At the MACE-MPA-0 (machine-learned potential) level, niobium dioxide (Fm-3m) shows a volume of 11 Å³ per atom. Experimentally, NbO2 (I41/a) has a volume of 11.68 Å³/atom (diffraction).
At the SevenNet-l3i5 (machine-learned potential) level, MgY4ScFe2 (R-3m) shows a volume of 24 Å³ per atom.
At the PBE+U level, zinc-blende CdSe (F-43m) shows a volume of 30 Å³ per atom. Measurements on CdSe (P63mc) find a volume of 28.05 Å³/atom (diffraction).
At the PBE level, Ruddlesden–Popper Sr3Ti2O7 shows a volume of 13 Å³ per atom. Experimentally, it has a volume of 12.92 Å³/atom (diffraction).
At the PBE level, ReO3-type tungsten trioxide (-3% strain along the [110] axis, no transverse cell relaxation) shows a uniaxial stress, positive in tension of -12.71 GPa.
According to PET-MAD-S 1.6 (machine-learned potential), rutile tin dioxide (P4_2/mnm) (ε_biax = +1% in the (001) plane) has an energy relative to the unstrained cell of 2.332 meV/atom and a mean in-plane stress, positive in tension of 3.040 GPa.
At the PBEsol level, Co2NiCu2Al5 (P4mm) (ε_biax = +1.5% in the (001) plane) shows a magnetic moment of 0.1 μB per atom.
According to SCAN, PtPbSeTe (P4/mmm) has a density of states within about 0.2 eV of the Fermi level of 0.402 states/eV per atom and a mean Fermi velocity of 10.12 10⁵ m/s.